DFT results

rev-vdW-DF2 gives ZrSeTe [R3m] a volume of 28.2 Å³ per atom.
LAK predicts that WMo2 [Fmmm] has a density of states within about 0.2 eV of the Fermi level of 0.478 states/eV per atom and a mean Fermi velocity of 7.660 10⁵ m/s.
AM05 predicts that a free-standing 2D crystal of gallium monoselenide has a computed band gap of 2.03 eV.
DFT (PBE) gives alpha-iron disilicide (-1.5% uniaxial deformation along [100]) a density of states within about 0.2 eV of the Fermi level of 0.368 states/eV per atom, a mean Fermi velocity of 2.377 10⁵ m/s, an energy relative to the unstrained cell of 2.798 meV/atom and a uniaxial stress, positive in tension of -4.703 GPa.
DFT (PBEsol) predicts that TiTaNb2Co8 [R3m] (under biaxial strain of +3% in the (0001) plane, other dimensions fixed) has a density of states within about 0.4 eV of the Fermi level of 1.561 states/eV per atom, an energy relative to the unstrained cell of 37.15 meV/atom and a mean in-plane stress, positive in tension of 15.59 GPa.
r2SCAN meta-GGA gives Rb3MgCo2F9 [P4/mmm] a largest spin moment on one atom of 2.770 μB.
DFT (PBE) gives ordered MgSe0.25Te0.75 [P3m1] (under biaxial strain of -0.5% in the (0001) plane) a lattice constant a of 4.497 Å, a lattice constant c of 14.74 Å, a density of 3.596 g/cm³, a mean distance to the nearest neighbour of 2.722 Å, a shortest distance from Se to its first shell of neighbours of 2.590 Å and a longest distance from Se to its first shell of neighbours of 2.683 Å.
r2SCAN meta-GGA predicts that A15 trichromium silicide (under biaxial strain of +1% in the (110) plane) has a volume of 11.3 Å³ per atom. When unstrained Cr3Si (Pm-3n) is measured, the volume is 11.81 Å³/atom (diffraction).
HSE06@PBE gives zinc telluride [P6_3mc] a computed smallest direct gap of 2.215 eV. When ZnTe (zinc blende, F-43m) is measured, the band gap is 2.25 eV.
DFT (PBEsol) predicts that InGa2As2Sb [Imm2] (remark: without LO-TO splitting) has a highest zone-center phonon frequency of 255 cm⁻¹.
DFT (PBE) predicts that Si2CGe [Cm] has a volume of 14.9 Å³ per atom.
PW91 gives PdZnPb2O6 [R3] a computed smallest direct gap of 0.427 eV.
DFT-LDA gives Ni3In4 [I4/mmm] a density of states within about 0.2 eV of the Fermi level of 0.473 states/eV per atom.
revPBE predicts that δ-tungsten mononitride (under biaxial strain of -1.6% in the (0001) plane) has a computed band gap of 0.00 eV.
DFT (PBE) predicts that 3R-silver aluminium oxide has a lowest optical phonon at the zone centre (negative if imaginary) of 98.01 cm⁻¹, a mean electronic relative permittivity of 5.802, a long-wavelength refractive index (mean over directions) of 2.409 and a birefringence (extraordinary less ordinary index) of -0.087.
r2SCAN meta-GGA gives a free-standing 2D crystal of vanadium(IV) selenide (remark: doubtful) a density of states within about 0.2 eV of the Fermi level of 0.423 states/eV per atom and a largest spin moment on one atom of 1.342 μB.